Simulation summary

potarite (PdHg) (P4/mmm), +3% biaxial strain in the (001) plane
functional: AM05
calculated electronic band gap: 0.00 eV

Cu2Ti3TeP6O24 (R3, #146), +3% biaxial strain in the (0001) plane
functional: PBE0+D3(BJ)
calculated electronic band gap: 3.08 eV

Hf3Ru2CoAs3 (Amm2, #38), -0.75% biaxial strain in the (001) plane
functional: GGA-PBE
cell volume per atom: 15.8 Å³ per atom

KFeSe2 (C2/c, #15), +0.75% biaxial strain in the (001) plane
functional: GGA-PBEsol
calculated E_g^dir: 0.505 eV

rock-salt LiH, +1.6% uniaxial strain along [111]
functional: PET-OMAD-S (machine-learned potential)
cell volume per atom: 7.9 Å³ per atom
measured: unstrained LiH (Fm-3m): volume 8.16 Å³/atom (diffraction)

PdNi (R-3m, #166)
functional: GGA-PBE
cell volume per atom: 13.3 Å³ per atom

CoFe (Imma, #74)
functional: EAM (force field)
cell volume per atom: 11.4 Å³ per atom
measured: CoFe (Pm-3m): volume 11.66 Å³/atom (diffraction)

NaCo3Ge2 (P6/mmm, #191)
functional: GGA-PBE
lattice parameter a: 5.190 angstrom
lattice constant c: 3.749 angstrom

MoCo3Si8 (Cmmm, #65)
functional: DFT-LDA
cell volume per atom: 13.1 Å³ per atom

PdNiSi2 (Pmn21), -1% biaxial strain in the (010) plane
functional: DFT-LDA
total DOS at the Fermi energy: 0.299 states/eV per atom
E_strained − E_unstrained: 2.520 meV/atom
average of the two in-plane principal stresses (tension taken as positive): -2.883 GPa

h-BN (P63/mmc, #194), started as P63/mmc
functional: vdW-DF-C09
cell volume per atom: 8.6 Å³ per atom
measured: volume 9.04 Å³/atom (diffraction)

InCu7O4 (C2/m, #12), +0.5% uniaxial strain along [001]
functional: GGA-PBE
lattice parameter a: 6.398 angstrom
lattice constant b: 6.045 angstrom
lattice constant c: 9.264 angstrom
theoretical density: 5.860 g/cm³
mean NN distance: 1.909 angstrom
d_min(In–first shell): 2.545 angstrom

NiAs-type PtSn (P63/mmc, #194)
functional: revPBE+SOC
electronic DOS in a window of about ±0.2 eV centered on the Fermi energy: 0.374 states/eV per atom
mean carrier speed at the Fermi energy: 9.608 10⁵ m/s

Sn2SSe (Pmn21, #31), -2% biaxial strain in the (010) plane
functional: rev-vdW-DF2
maximum distance from Sn to its first-shell neighbors: 2.797 angstrom
out-of-plane strain ε_⊥ for the (010) orientation: 1.027 %

Co2GaAl (P4/mmm, #123), +1.6% biaxial strain in the (100) plane
functional: WC
electronic DOS in a window of about ±0.2 eV centered on the Fermi energy: 0.565 states/eV per atom
mean carrier speed at the Fermi energy: 2.518 10⁵ m/s

TaNbMo2 (Cmm2, #35)
functional: WC
electronic DOS in a window of about ±0.2 eV centered on the Fermi energy: 0.640 states/eV per atom
mean carrier speed at the Fermi energy: 6.198 10⁵ m/s

Hf4Se3S5 (Cm)
functional: PBE0@PBE
calculated electronic band gap: 2.09 eV

RbInS2 (I-42d, #122)
functional: HSE06@PBE
calculated E_g^dir: 2.848 eV

WVSi2 (Pmc21, #26), on the lattice of WTiSi2
functional: GGA-PBEsol
electronic DOS in a window of about ±0.2 eV centered on the Fermi energy: 0.726 states/eV per atom
spin polarisation in the vicinity of the Fermi level: -3.20 %
highest spin moment of any atom: 0.562 Bohr magnetons

Hg3SO6 (P3121, #152)
functional: DFT-LDA
calculated electronic band gap: 0.70 eV

RuPdNi2Si4 (Pm, #6)
functional: GGA-PBEsol
cell volume per atom: 12.9 Å³ per atom

TiVC (R3m)
functional: GGA-PBE
electronic DOS in a window of about ±0.2 eV centered on the Fermi energy: 0.889 states/eV per atom
mean carrier speed at the Fermi energy: 2.662 10⁵ m/s
shear modulus (VRH average): 44.33 GPa
E_VRH: 122.3 GPa
single-crystal elastic constant C11: 311.2 GPa
single-crystal elastic constant C12: 109.9 GPa

CrTiCN (Cm, #8), +3.6% biaxial strain in the (001) plane, other dimensions held
functional: SCAN
net spin moment: 0.00 μ_B/atom

alpha-SnO
functional: DFT-LDA
electronic DOS in a window of about ±0.2 eV centered on the Fermi energy: 0.049 states/eV per atom

YCd3 (Fm-3m, #225), at 3 GPa
functional: optB88-vdW
electronic DOS in a window of about ±0.2 eV centered on the Fermi energy: 0.328 states/eV per atom
mean carrier speed at the Fermi energy: 8.243 10⁵ m/s

In3GaSe4, 2D slab
functional: GGA-PBEsol
remark: doubtful
E_vac − E_CBM: 4.40 eV

Sc3LaB (Pm-3m, #221)
functional: WC
calculated electronic band gap: 0.00 eV

HgBe4Te5 (I-4)
functional: vdW-DF-cx
directional harmonic mean hole mass ⟨1/m_h*⟩⁻¹: 0.285 m_0

Sn2CGe (P-6m2, #187)
functional: rev-vdW-DF2
theoretical density: 6.285 g/cm³
mean NN distance: 2.501 angstrom
lattice parameter a: 4.547 angstrom
lattice constant c: 4.753 angstrom
average distance from the Sn site to its 3 nearest neighbors: 2.542 angstrom

YSc2In2N5 (R3m), +0.75% uniaxial strain along [1-100]
functional: GGA-PBE
E_strained − E_unstrained: 0.489 meV/atom
uniaxial tensile stress (negative in compression): 2.003 GPa

YGe2NbO8 (I-4, #82), -2% uniaxial strain along [100]
functional: GGA-PBEsol
lattice constant c: 10.75 angstrom
theoretical density: 6.020 g/cm³
mean NN distance: 1.836 angstrom
d_min(O–first shell): 1.769 angstrom
maximum distance from O to its first-shell neighbors: 1.787 angstrom
strain averaged over the two transverse directions: 0.709 %

TaTe2, 2D slab
functional: CHGNet 0.3.0 (machine-learned potential)
lowest zone-center optical phonon frequency (negative if imaginary): 68.29 cm^-1